Simulation summary

Formula & Symmetry & Case & Theory & Remark & Result & experiment \\
\hline
orthorhombic TiWNb2O8 & Pmmm & - & PBEsol & - & electronic density of states near the Fermi level (within about 0.4 eV) 0.521 states/eV per atom & - \\
GaTe & - & sheet, on the lattice of GaSe & HSE06@PBE & - & theoretical Eg^dir 2.894 eV & - \\
trigonal Rh2Ir & P-3m1 & -2.4% biaxial strain in the (0001) plane & PET-MAD-S 1.6 (machine-learned potential) & - & E_strain 32.12 meV/atom; average in-plane normal stress (+ tensile, − compressive) -16.41 GPa & - \\
orthorhombic Cd2SrS3 & Cmmm & - & optB88-vdW & - & electronic density of states near the Fermi level (within about 0.2 eV) 0.143 states/eV per atom & - \\
cubic PbCs2ClF6 & Fm-3m & - & LDA & - & electronic density of states near the Fermi level (within about 0.2 eV) 0.764 states/eV per atom & - \\
rhombohedral NiRuSi4 & R-3m & - & PBE & doubtful: it includes the strain energy of another functional's geometry & E_f -0.32 eV atom⁻¹ & - \\
LiInO2 & P-6m2 & - & WC & - & electron effective mass m* 0.14 m_0 & - \\
anatase iridium dioxide & - & - & r2SCAN+rVV10 & - & average volume per atom 12.2 Å³ per atom & IrO2 (P42/mnm): volume 10.68 Å³/atom (diffraction) \\